{"formula": "hexagonal CsScS2(11-20) surface", "sg": "P63/mmc", "case": "film thickness 7.7 Å", "xc": "DFT-PBEsol", "calculated Eg^dir [eV]": 2.077}
{"formula": "rhombohedral MgCdSTe(11-20) surface", "sg": "R3m", "case": "film thickness 10.8 Å", "xc": "DFT-PBEsol", "calculated Eg^dir [eV]": 1.462}
{"formula": "InAl4As2Sb3", "sg": "Cm", "xc": "DFT (LDA)", "calculated Eg^dir [eV]": 0.762}
{"formula": "triclinic TiS2I2", "sg": "P-1", "xc": "HISS", "calculated Eg^dir [eV]": 2.207}
{"formula": "tetragonal SrCaGe(100) surface", "sg": "P4/nmm", "case": "film thickness 17.1 Å", "xc": "GW (G₀W₀@r2SCAN)", "calculated Eg^dir [eV]": 0.820}
{"formula": "trigonal RbScHgBr6(11-20) surface", "sg": "P312", "case": "film thickness 14.1 Å", "xc": "hybrid DFT (HSE06)", "calculated Eg^dir [eV]": 3.591}
{"formula": "orthorhombic ordered Rb0.5K0.5C(010) surface", "sg": "Pnma", "case": "film thickness 8.6 Å", "xc": "hybrid DFT (HSE06)", "calculated Eg^dir [eV]": 3.591}
{"formula": "tetragonal Ga2SiS", "sg": "I-42d", "xc": "hybrid DFT (HSE06)", "calculated Eg^dir [eV]": 2.176}
{"formula": "tetragonal Ga2AsBi(110) surface", "sg": "I-42d", "case": "film thickness 10.6 Å", "xc": "DFT-PBEsol", "calculated Eg^dir [eV]": 0.400}
{"formula": "monoclinic MgGaAs(100) surface", "sg": "C2", "case": "film thickness 3.7 Å", "xc": "DFT (r2SCAN)", "remark": "doubtful: the gap is so narrow that the bands may be crossed or inverted", "calculated Eg^dir [eV]": 0.134}
{"formula": "In3Ga2As5", "sg": "C2", "case": "(100) surface, 18.7 Å film", "xc": "mBEEF", "calculated Eg^dir [eV]": 0.957}
{"formula": "Li3ClI2", "sg": "Imm2", "case": "(100) surface, 8.6 Å film", "xc": "hybrid DFT (HSE06)", "calculated Eg^dir [eV]": 5.514}
{"formula": "SrGeV2O8", "sg": "C2/m", "xc": "hybrid DFT (HSE06)", "calculated Eg^dir [eV]": 5.081}
{"formula": "GaAl2As3", "sg": "Cmc21", "case": "(110) surface, 12.0 Å film", "xc": "HSEsol", "calculated Eg^dir [eV]": 2.214}
{"formula": "trigonal Ba2SrS3(10-10) surface", "sg": "P-3m1", "case": "film thickness 15.2 Å", "xc": "DFT (LDA)", "calculated Eg^dir [eV]": 1.465}
{"formula": "In2PBi", "sg": "I-42d", "case": "(110) surface, 6.7 Å film", "xc": "evGW0@r2SCAN", "calculated Eg^dir [eV]": 1.455}
{"formula": "cotunnite PbCl2(100) surface", "case": "film thickness 7.7 Å", "xc": "hybrid DFT (HSE06)", "calculated Eg^dir [eV]": 4.545, "experiment": "bulk PbCl2 (orthorhombic, Pnma): band gap = 4.86 eV (5 K, from n=1 and n=2 excitons, assumed hydrogenic, exciton series)"}
{"formula": "orthorhombic Rb2LiVS4", "sg": "Fddd", "xc": "DFT-PBEsol", "calculated Eg^dir [eV]": 1.533}
{"formula": "lapieite (CuNiSbS3)", "case": "(010)-oriented surface, film thickness 11.1 Å", "xc": "DFT-PBEsol", "remark": "doubtful: the gap is so narrow that the bands may be crossed or inverted", "calculated Eg^dir [eV]": 0.248}
{"formula": "orthorhombic BiInO3", "sg": "Pnma", "xc": "r2SCAN+rVV10", "calculated Eg^dir [eV]": 3.144}
{"formula": "tetragonal Cs2GeF2Cl4(100) surface", "sg": "I4/mmm", "case": "film thickness 7.0 Å", "xc": "DFT (LDA)", "calculated Eg^dir [eV]": 3.349}
{"formula": "Be3N2", "sg": "P63/mmc", "case": "(10-10) surface, 4.9 Å film", "xc": "N12-SX", "calculated Eg^dir [eV]": 4.093, "experiment": "Be3N2 (Ia-3): band gap = 3.8 eV (film, ellipsometry)"}
{"formula": "orthorhombic SrS3(100) surface", "sg": "Aea2", "case": "film thickness 6.7 Å", "xc": "rSCAN", "calculated Eg^dir [eV]": 1.455}
{"formula": "YNbN2", "sg": "P63/mmc", "xc": "hybrid DFT (HSE06)", "calculated Eg^dir [eV]": 0.758}
{"formula": "monoclinic KCaBrI2", "sg": "P21/m", "xc": "HISS+SOC", "calculated Eg^dir [eV]": 5.204, "hole effective mass mh* harmonically averaged over directions [m0]": 1.108}
{"formula": "double perovskite Sr2YTaO6", "xc": "hybrid DFT (HSE06)", "calculated Eg^dir [eV]": 5.550, "experiment": "optical gap = 4.7 eV (at room temperature, from the onset of optical absorption)"}
{"formula": "tetragonal Na2CrO4(100) surface", "sg": "I-42m", "case": "film thickness 5.5 Å", "xc": "HSE12s", "calculated Eg^dir [eV]": 4.962}
{"formula": "monoclinic SbAsTe3", "sg": "C2/m", "xc": "HSE03", "calculated Eg^dir [eV]": 0.496}
{"formula": "monoclinic UPb2TeO8(001) surface", "sg": "P21/c", "case": "film thickness 11.9 Å", "xc": "HISS", "calculated Eg^dir [eV]": 4.449}
{"formula": "monoclinic SrMg3SnN4(010) surface", "sg": "Cm", "case": "film thickness 6.9 Å", "xc": "DFT-PBEsol", "calculated Eg^dir [eV]": 0.322}
{"formula": "monoclinic HgTeSe2", "sg": "C2/m", "case": "2D slab, 2-layer slab", "xc": "HSE06+D3", "calculated Eg^dir [eV]": 1.371}
{"formula": "tetragonal Rb3AuI2(100) surface", "sg": "I4/mmm", "case": "film thickness 7.6 Å", "xc": "DFT-PBEsol", "calculated Eg^dir [eV]": 2.689}